PbSc₂B₂O₇ (#155) (-2% strain applied along the [0001] axis) was studied in PBE, where its average volume per atom equals 17 Å³ per atom.
ZrSSe (#156) was studied in PBE+D3(BJ), where its average volume per atom equals 23 Å³ per atom.
ordered Mg₀.₆Cd₀.₄O (#139) was studied in PBEsol, where its average volume per atom equals 11 Å³ per atom.
Ba₄Y₂ScInSe₁₀ (#8) was studied in r²SCAN, where its average volume per atom equals 30 Å³ per atom.
Within GFN1-xTB (tight binding), Pd (#225) is found to have an average volume per atom of 16 Å³ per atom. When it is measured, the volume is 14.75 Å³/atom (diffraction).
LuNaO₂ (#166) (external pressure of 1.5 GPa) was studied in r²SCAN, where its average volume per atom equals 16 Å³ per atom.
Within SevenNet-l3i5 (machine-learned potential), Hf₃Mo₂CrN₆ (#156) (+2% strain applied along the [112̄0] axis) (remark: not the ground state) is found to have an average volume per atom of 11 Å³ per atom.
trigonal BaSi2 (P-3m1) was studied in PBE, where its average volume per atom equals 26 Å³ per atom. When BaSi2 (P-3m1) is measured, the volume is 25.20 Å³/atom (diffraction).